Simulation summary

trigonal Sc3MgZr4Tc16 (space group #156) (spin-orbit: if heavy) was studied in linear response in r2SCAN, where its λ equals 1.45.
Within linear response in r2SCAN, trigonal Ti4P3S (space group #164) (spin-orbit: if heavy) is found to have a λ of 0.30.
Within linear response in r2SCAN, MgZr3Tc8 (space group P3m1) (spin-orbit: if heavy) is found to have a λ of 1.13.
Within linear response in r2SCAN, tetragonal NbV2Si (space group #131) (spin-orbit: if heavy) is found to have a λ of 1.10.
monoclinic Hf2Ti3NbN6 (space group #12) was studied in linear response in PBEsol, where its λ equals 0.94.
rock-salt scandium monosulfide (spin-orbit: if heavy) was studied in linear response in r2SCAN, where its λ equals 0.89. In experiments on it, the electron–phonon coupling constant is 0.61 (rocksalt, ceramic, by McMillan's formula, specific heat with McMillan formula).
hexagonal Li2CoSi3 (space group #194) (spin-orbit: if heavy) was studied in linear response in r2SCAN, where its λ equals 0.39.
Within linear response in r2SCAN, Nb4C3Cl2 (space group P-3m1) (spin-orbit: if heavy) is found to have a λ of 0.69.
Within linear response in r2SCAN, hexagonal Ti5ON4 (space group #194) is found to have a λ of 0.81.
Within linear response in r2SCAN, orthorhombic ScZr2 (space group #71) (spin-orbit: if heavy) is found to have a λ of 0.97.
Within linear response in r2SCAN, tetragonal Zr3Zn (space group #129) (spin-orbit: if heavy) is found to have a λ of 0.78.
monoclinic Mo3C2 (space group #12) was studied in linear response in PBEsol, where its λ equals 1.05.
monoclinic ScTi4N5 (space group #12) was studied in linear response in r2SCAN, where its λ equals 0.61.
monoclinic TiNb2Mo3Ga2 (space group #5) (spin-orbit: if heavy) was studied in linear response in r2SCAN, where its λ equals 1.27.
Within linear response in r2SCAN, rhombohedral Mo2CH (space group #166) (spin-orbit: if heavy) is found to have a λ of 0.81.
Within linear response in r2SCAN, V5SiC2 (space group I4/mcm) is found to have a λ of 0.31.